Calculated properties

When Sn<sub>2</sub>CuAg<sub>5</sub> (space group Pmm2, orthorhombic) (-3% biaxial strain in (100), no Poisson relaxation) is calculated with GGA-PBE, the N(E) within ~0.2 eV of E<sub>F</sub> is 0.232 states/eV per atom, the strain-induced change in total energy is 19.76 meV/atom and the direction-averaged in-plane stress σ<sub>ip</sub> (positive for tension) is -6.327 GPa.
We ran LDA on SnHfO<sub>4</sub> (space group Cmmm, orthorhombic) ((001) biaxial strain, ε = -2.25%) and found that its strain-induced change in total energy is 13.90 meV/atom and its direction-averaged in-plane stress σ<sub>ip</sub> (positive for tension) is -8.278 GPa.
We ran GGA-PBEsol on Ni<sub>3</sub>Co<sub>3</sub>Fe<sub>2</sub> (space group Pmmm, orthorhombic) and found that its magnetic moment is 1.49 Bohr magnetons per atom.
In experiments on unstrained CrN (Fm-3m), the ordered moment is 2.4 μB (for Cr, in the orthorhombic phase below the Néel point, by neutron diffraction). When cubic CrN (cell parameters taken from VN) is calculated with GGA-PBE, the N(E) within ~0.2 eV of E<sub>F</sub> is 1.189 states/eV per atom, the mean Fermi velocity ⟨v<sub>F</sub>⟩ is 2.172 10⁵ m/s, the spin polarisation of the electronic states near the Fermi level is 70.02 % and the maximum atom-resolved spin moment is 2.374 μ_B.